Calculated properties

Crystal & Space group & System & Method & Remark & Result & experiment \\
\hline
titanium molybdenum sulfide (TiMoS4) & R3m & - & LDA & without LO-TO splitting & highest-frequency Γ mode without LO–TO splitting 447 1/cm & - \\
intermetallic MgAuIn & F-43m & - & MS0 & - & density of electronic states g(E) within roughly 0.2 eV on either side of the Fermi level 0.378 states/eV per atom; mean magnitude of the group velocity on the Fermi surface 11.11 10⁵ m/s & - \\
CdAg2GeTe2Se2 & C2 & +1.5% (100) biaxial strain & r2SCAN & - & strain energy E_s 1.664 meV per atom; average of the two in-plane principal stresses (tension taken as positive) 0.602 GPa & - \\
rubidium scandium oxide (RbScO2) & P63/mmc & - & rev-vdW-DF2 & without LO-TO splitting & highest-frequency Γ mode without LO–TO splitting 581 1/cm & - \\
Eu4SeTe3 & R-3m & - & r2SCAN & - & minimum optical phonon frequency ω_min at the Γ point (imaginary modes negative) 48.28 1/cm & - \\
LaCoGe3 & I4mm & - & mBEEF & - & average volume per atom 18 Å³ per atom & volume 18.67 Å³/atom (diffraction) \\
Ga4PAsSb2 & Pmm2 & +0.75% uniaxial strain along [010] & vdW-DF3-opt2 & - & average volume per atom 25 Å³ per atom & - \\
strontium lutetium silver sulfide (SrLuAgS3) & Cmcm & - & r2SCAN+D4 & - & CBM effective mass 0.64 mₑ & - \\
rubidium tantalum fluoride (RbTaF6) & Fm-3m & - & PBEsol & doubtful & CBM effective mass 7.63 mₑ & - \\
intermetallic Ta5Ru & C2/m & +3% [010] uniaxial strain & PBEsol & without LO-TO splitting & highest-frequency Γ mode without LO–TO splitting 204 1/cm & - \\
Ga4InPAs4 & R3m & - & r2SCAN+D4 & - & average volume per atom 23 Å³ per atom & - \\
magnesium zirconium nitride (MgZr3N) & Pmmm & -1.2% [100] uniaxial strain & r2SCAN & without LO-TO splitting & highest-frequency Γ mode without LO–TO splitting 577 1/cm & - \\